Calculated properties

Compound, Method, a-axis lattice constant [Å], Unit-cell parameter b [Å], Unit-cell edge length c [Å], lab value
lanthanum orthoferrite (LaFeO3), r2SCAN0, 5.548, 7.822, 5.527, "a = 5.564, b = 7.852, c = 5.554 Å (powder XRD, on the paper's own axes)"